First-principles data

According to DFT (r2SCAN), HfO2 (hafnium dioxide) [#164] has a volume per atom of 14.6 Å^3/atom. In the lab, HfO2 (P21/c) shows a volume of 11.53 Å³/atom (diffraction).

According to DD-RSH-CAM with spin-orbit coupling, beta-lithium gallium oxide has a theoretical DD-RSH-CAM minimum direct gap minus fundamental gap of 0.00 eV.

According to DFT (r2SCAN), SrLaMnNbO6 [#7] has a D_calc of 5.93 g cm⁻³, a decomposition energy ΔE_d (compound minus competing phases) of -20 meV per atom and a cohesive energy of 6.34 eV atom⁻¹.

At the hybrid DFT (HSE06) level, Ho2TeSe2 [#70] shows a volume per atom of 30.6 Å^3/atom.

According to r²SCAN+rVV10, SiSe2 (silicon diselenide) [#14] has a highest principal lattice thermal conductivity (LTC) at 300 K from an r2SCAN phonon BTE calculation of 1.73 W/(m K).

According to time-dependent r²SCAN, wurtz-stannite copper zinc silicon sulfide has a TDDFT principal electron energy-loss peak position of 19.7 eV.

According to r²SCAN+U with independent particles and r²SCAN+U's gap, at long wavelengths, CaMo2O4 [Fd-3m] has a static birefringence Δn (IPA) of 0.001 and a static refractive index in the independent-particle approximation of 2.10.

According to r²SCAN+rVV10, Pm4HgS2 [#166] (remark: 4f moments left out; the magnetic order is undecided) has a maximum atomic magnetic moment μ_max of 0.09 μB, a magnetization of 0.03 T and a magnitude of the spin polarisation of the Fermi-level density of states of 34 %.